Calculations on NiSO4·H2O in C2/c with B3LYP yield an elastic constant C33 of 89.5 GPa, an elastic constant C44 of 33.5 GPa and an elastic constant C66 of 37.0 GPa.
Calculations on eulytine-type Bi4Ge3O12 with r²SCAN+rVV10 yield an elastic constant C33 of 131 GPa, an elastic constant C44 of 45.0 GPa and an elastic constant C66 of 45.0 GPa. In the lab, it shows a C44 of 43.6 GPa (single crystal, 298 K).
With r²SCANh, we obtain for Be in P63/mmc an elastic constant C33 of 409 GPa, an elastic constant C44 of 180 GPa and an elastic constant C66 of 142 GPa. In the lab, Be (P63/mmc) shows a C33 of 356.7 GPa (single crystal, 300 K), a C44 of 154.9 GPa (hcp, single crystal, 298 K) and a C66 of 132.8 GPa (hexagonal, single crystal, 298 K).
Calculations on CoBr2 in P-3m1 with LDA yield an elastic constant C33 of 29.7 GPa, an elastic constant C44 of 8.8 GPa and an elastic constant C66 of 32.2 GPa.
Calculations on YbAs in Fm-3m with rev-vdW-DF2 yield an elastic constant C33 of 157 GPa, an elastic constant C44 of 17.7 GPa and an elastic constant C66 of 17.7 GPa. In experiments on it, the C44 is 47 GPa (NaCl structure, single crystal, Brillouin scattering).
Calculations on matlockite-type BaClF in P4/nmm with HSE06 yield an elastic constant C33 of 61.2 GPa, an elastic constant C44 of 19.6 GPa and an elastic constant C66 of 21.8 GPa. As measured, it has a C33 of 65.6 GPa (sound velocities), a C44 of 20.4 GPa (sound velocities) and a C66 of 23.8 GPa (sound velocities).
With r²SCAN+D3, we obtain for cubic Laves phase Al2Gd an elastic constant C33 of 185 GPa, an elastic constant C44 of 69.9 GPa and an elastic constant C66 of 69.9 GPa. Measurements on it find a C44 of 64.61 GPa (4 K, measured elastic constants).
Calculations on corundum-type Ti2O3 in R-3c with vdW-DF3-opt2 yield an elastic constant C33 of 318 GPa, an elastic constant C44 of 96.7 GPa and an elastic constant C66 of 87.5 GPa.